Simulation summary

DFT (r2SCAN) gives KLiPbO₃ [P2₁/m] a mean atomic volume of 15.0 Å³ per atom.
r2SCAN+rVV10 predicts that CaCl₂·2H₂O [Pbcn] has a mean atomic volume of 14.1 Å³ per atom. In the lab, it shows a volume of 14.76 Å³/atom (diffraction).
DFT (r2SCAN) predicts that CsRbIn₂Pb₂ [P4mm] has a mean atomic volume of 39.1 Å³ per atom.
DFT (r2SCAN) gives Hf3ZrAg2 [P4mm] a mean atomic volume of 20.7 Å³ per atom.